DFT results

ThNi2 (space group P6/mmm) / r2SCAN / volume: 18.1 Å^3/atom; vs observed: volume 17.50 Å³/atom (diffraction)
tetragonal Zr2RhIrBi2 (space group P-4m2) / r2SCAN+rVV10 / volume: 21.9 Å^3/atom
PtTe (space group R-3m) / r2SCAN+rVV10 / volume: 22.9 Å^3/atom; vs observed: volume 22.65 Å³/atom (diffraction)
monoclinic TiSiSe4 (space group C2/m) / r2SCAN+rVV10 / volume: 24.2 Å^3/atom
Li5Pt (space group P6/mmm) / r2SCAN / volume: 15.0 Å^3/atom
LuSF (space group P4/nmm) / r2SCAN / volume: 15.3 Å^3/atom; vs observed: LuSF (R-3m): volume 18.72 Å³/atom (diffraction)
Ca2MgBiH4 (space group P4/mmm) / PBE / volume: 15.7 Å^3/atom
β1-Mg3In / r2SCAN / volume: 22.2 Å^3/atom